Computed values

[LAK] SrBa3Au4 in P3m1: density of states within about 0.2 eV of the Fermi level = 0.557 states/eV per atom
[r2SCAN+D3(BJ)] Ni2CuS6 in C2/m: formation energy = -0.33 eV/atom
[PET-MAD-S 1.6 (machine-learned potential)] Cu4Zn5 in I4/mmm (remark: doubtful: it relaxed to a cell whose proportions differ from the given one's by over 8%): shear modulus (Hill average) = 40.01 GPa, Young's modulus (Hill average) = 107.1 GPa, elastic constant C11 = 174.6 GPa, elastic constant C12 = 52.37 GPa, elastic constant C13 = 101.0 GPa, elastic constant C33 = 135.9 GPa
[r²SCAN] Fr2KI3 in P-3m1, P-3m1 configuration, 17% heteroatomic pairs: formation energy = -1.82 eV/atom
[PBEsol] Pb3CdS2Se2 in R-3m: calculated band gap = 0.40 eV
[LDA+U] Y2ScInO6 in R-3 (remark: doubtful): hole mass (harmonic mean over directions) = 1.496 m_e
[LDA+SOC] BaRh2Sn in Pmmn: volume = 22.8 Å³/atom
[r²SCAN] Fe3Ni2 in R-3m: net magnetic moment = 1.97 μB/atom; vs measured: Fe0.6Ni0.4 (alloy, Fm-3m): saturation moment per atom 1.673 μB (5 K, SQUID magnetometry)
[N12] Zr2Nb4TaMoGe4 in I4mm: volume = 17.2 Å³/atom
[HSE06+D3] C8H6ClN in P-1: calculated band gap = 4.64 eV
[CHGNet 0.3.0 (machine-learned potential)] IrF4 in Fdd2, at 5 GPa: volume = 11.9 Å³/atom
[r²SCAN] Mg7Cd in P-6m2 (remark: doubtful): density of states within about 0.2 eV of the Fermi level = 0.280 states/eV per atom
[PBEsol] Rb2SiH5F in I4mm: elastic constant C33 = 27.69 GPa, elastic constant C44 = 9.66 GPa, Poisson's ratio (Hill average) = 0.277, longitudinal speed of sound in a polycrystal = 3.404 km/s, transverse speed of sound in a polycrystal = 1.891 km/s, elastic Debye temperature = 255.5 K
[PET-OMAD-S (machine-learned potential)] B7PAs2Sb4 in R3m: shear modulus (Hill average) = 82.27 GPa, Young's modulus (Hill average) = 199.4 GPa, elastic constant C11 = 231.2 GPa, elastic constant C12 = 60.48 GPa, elastic constant C13 = 47.46 GPa, elastic constant C33 = 266.2 GPa
[PET-MAD-S 1.6+D3(BJ) (machine-learned potential)] KO in Cmce, -0.75% [100] uniaxial strain: energy relative to the unstrained cell = 0.181 meV/atom, uniaxial stress, positive in tension = -0.421 GPa
[r²SCAN] Ag2InGaO4 in P-31m: median energy of the optical transitions = 5.549 eV, energy relative to the P-3m1 order = -29.16 meV/atom